DFT results

Compound, Symmetry, System, Functional, Remark, Result, observed
ZnHf₂C, R-3m, "neutral point defect Va_C, 28-atom cell, from the pure elements", r2SCAN+SOC, doubtful: it includes the strain energy of another functional's geometry, ΔEf 3.26 eV, -
WNiSrRaO₆, F-43m, "point defect S_O, 1 in 24", DD-RSH-CAM, not the ground state, theoretical largest gap near EF 3.874 eV; theoretical HOMO-LUMO energy gap ΔEHL 3.874 eV; M_tot per cell 8 Bohr magnetons; highest spin moment of any atom 1.871 Bohr magnetons, -
NiPdSi₂, P2₁/m, -, DFT (r2SCAN), -, formation energy from the elements -0.47 eV per atom, -
pyrite-type GeN₂, -, "point defect O_N, 1 in 16", DFT (PBEsol), doubtful, theoretical largest gap near EF 1.321 eV, -
Ta₂Zr₄Si₃C₂, C2, -, DFT (PBEsol), -, "mean density of states in a window of roughly ±0.4 eV centred on EF 0.433 states/eV per atom; VRH shear modulus G 48.36 GPa; isotropic Young's modulus in the Voigt–Reuss–Hill (VRH) scheme 129.1 GPa; energy of mixing ΔE_mix (reference states: Zr₄Ta₂C₅ and Zr₄Ta₂Si₅, both in space group C2/m) 195.6 meV atom⁻¹; Voigt-Reuss-Hill Poisson ratio ν_VRH 0.335; vL (polycrystal) 5.051 km s⁻¹", -
W₃TaS₂Se₆, Pmm2, "point defect Cl_Se (site 1 of 3), 1 in 12", r2SCAN+rVV10, -, substitution energy 0.25 eV, -
SnTe3, P4/mmm, "(110) surface, 9.4 Å film", hybrid DFT (HSE06), doubtful, workfunction 4.43 eV, -
PbRaTeO₆, P312, "(11-20) surface, 8.3 Å film", PET-MAD-S 1.6 (machine-learned potential), -, surface energy γ 1.08 J/m^2, -
AlHg₂AgS₄, I-42m, "point defect Pb_Ag, 1 in 5", DFT (r2SCAN), -, lattice parameter along the a axis 5.921 Å; cell length c 11.04 Å; average nearest-neighbor distance at the 4-coordinate dopant site 2.850 Å; volume change per atom 2.772 %, -
open-framework Si (Si24), -, "vanadium substitutional (site 2 of 3), 1 in 36", DFT (PBEsol), -, theoretical largest gap near EF 0.219 eV; theoretical HOMO-LUMO energy gap ΔEHL 0.000 eV, "undoped Si (open-framework Si24, Cmcm): band gap 1.3 eV (quasidirect)"
AgLaSb, P6₃/mmc, "point defect Ge_Sb, 1 in 12", GAM, doubtful: it relaxed to a cell whose proportions differ from the given one's by over 8%, substitution energy 0.55 eV, -
TaVCrC2, R3m, -, hybrid DFT (HSE06), -, theoretical E_gap 0.00 eV, -
Al₂Ga₃InP₆, C222, "neutral point defect Gaᵢ, 24-atom cell", DFT (r2SCAN), -, largest atomic shift in the host crystal 0.145 Å, -
Y5Au2Sb, I4/mcm, -, DFT (r2SCAN), -, mean density of states in a window of roughly ±0.4 eV centred on EF 0.778 states/eV per atom, -
Rh₂LaP₂, Cmme, -, r2SCAN+SOC, -, mean density of states in a window of roughly ±0.4 eV centred on EF 0.497 states/eV per atom, -
WTa₂ZrC₄, C2/m, -, hybrid DFT (HSE06), -, volume 11.2 Å³ per atom, -
TaTi₃C, C2/m, "point defect O_C, 1 in 6", hybrid DFT (HSE06), -, substitution energy -3.56 eV, -
chalcopyrite CuBS₂, -, "point defect Ru_Cu, 1 in 10", hybrid DFT (HSE06), -, theoretical largest gap near EF 1.566 eV; theoretical HOMO-LUMO energy gap ΔEHL 1.566 eV; M_tot per cell 1 Bohr magnetons; highest spin moment of any atom 0.655 Bohr magnetons, "CuBS2 (I-42d): optical gap 3.61 eV (at an unstated temperature, by diffuse reflectance, on a powder)"
Hf2TiZrO8, I-4, -, revTPSS, doubtful: it includes the strain energy of another functional's geometry, formation energy from the elements -3.38 eV per atom, -
Sr3GeO, Pnma, "S substituting for O, 1 in 8", r2SCAN+D3(BJ)-ATM, -, substitution energy 2.28 eV, -
Rh₂YB₂C, I4/mmm, "(100) surface, 9.4 Å film", DFT (r2SCAN), -, workfunction 4.23 eV, -
OsTe2, -, "(010) film, about 13 Å thick, with Se for the outermost Te", MVS, -, ionization potential 5.21 eV, -
Mo₃S₅Te, Cm, -, MACE-MPA-0+D3(BJ) (machine-learned potential), -, VRH shear modulus G 37.36 GPa; isotropic Young's modulus in the Voigt–Reuss–Hill (VRH) scheme 94.06 GPa; Voigt-Reuss-Hill Poisson ratio ν_VRH 0.259, -
PtS₂, Pbca, "2D slab, 1 layer", hybrid DFT (HSE06), -, theoretical E_gap 3.01 eV, "PtS2 (1T layered, P-3m1): band gap 1.03 eV (few layers, film, 3.8 nm, 77 K, STS)"